First-principles data

CrNi6Sb (space group P4/mmm) (-1.6% uniaxial strain parallel to [110]) was studied in DFT (r2SCAN), where its net magnetic moment equals 0.3 μB per atom. C6H6FNO (space group P21) was studied in HISS+SOC, where its computed band gap equals 5.4 eV. Within DFT (LDA), C5FeS5 (space group C2/c) is found to have a volume of 20 Å³ per atom. Ba2YFe3O8 (space group P4/mmm) (-2.25% equibiaxial strain in (100)) was studied in CHGNet 0.3.0 (machine-learned potential), where its energy relative to the unstrained cell equals 5.729 meV/atom and its mean in-plane stress, positive in tension equals -3.037 GPa. NiPd4In (space group Cmmm) was studied in DFT (PBEsol), where its bulk modulus equals 183 GPa. Within PBEsol+DMFT, VTaCoSi2 (space group I-4m2) is found to have a largest lasting moment of a d shell in the paramagnet of 1.414 μB, a largest instantaneous moment of a d shell of 2.362 μB and a mass enhancement of the quasiparticles of 1.928. CsAuBr2 (space group P4/nmm) was studied in DFT (PBEsol), where its hole mass (harmonic mean over directions) equals 1.159 m_e. Within BEEF-vdW, Ir4CuNi3 (space group Fmm2) is found to have a density of states within about 0.2 eV of the Fermi level of 1.377 states/eV per atom. Ti4NbCu3 (space group P4/mmm) was studied in DFT (r2SCAN), where its density equals 6.475 g/cm³, its mean distance to the nearest neighbour equals 2.669 Å, its lattice constant a equals 3.087 Å, its lattice constant c equals 12.78 Å and its mean distance from the Nb site to its 8 nearest neighbours equals 2.822 Å. Within PET-MAD-S 1.6 (machine-learned potential), Pb3MgS4 (space group Pmn21) (remark: without LO-TO splitting) is found to have a highest zone-center phonon frequency of 276 cm⁻¹. In2Al4As5Bi (space group P3m1) was studied in PET-MAD-S 1.6 (machine-learned potential), where its elastic constant C44 equals 25.74 GPa, its Poisson's ratio (Hill average) equals 0.282, its longitudinal speed of sound in a polycrystal equals 4.523 km/s, its transverse speed of sound in a polycrystal equals 2.493 km/s and its elastic Debye temperature equals 278.6 K. AgNiS2 (space group P63/mmc) was studied in PET-OMat-S (machine-learned potential), where its volume equals 18 Å³ per atom. Within PET-MAD-S 1.6 (machine-learned potential), gamma-PbGe4O9 (+1.2% uniaxial strain parallel to [100]) is found to have a volume of 13 Å³ per atom. In experiments on unstrained PbGe4O9 (C2), the volume is 12.59 Å³/atom (diffraction). Within BEEF-vdW, Pt2Sn3 (space group P21/m) (+3% equibiaxial strain in (010)) is found to have a volume of 24 Å³ per atom. In the lab, unstrained Pt2Sn3 (P63/mmc) shows a volume of 21.08 Å³/atom (diffraction). Hf3TiP4 (space group P-3m1) was studied in DFT (r2SCAN), where its density of states within about 0.4 eV of the Fermi level equals 0.307 states/eV per atom and its energy relative to the P3m1 order equals 2.678 meV/atom. Ba2InO3Br (space group P4/nmm) was studied in DD-RSH-CAM, where its computed smallest direct gap equals 4.839 eV.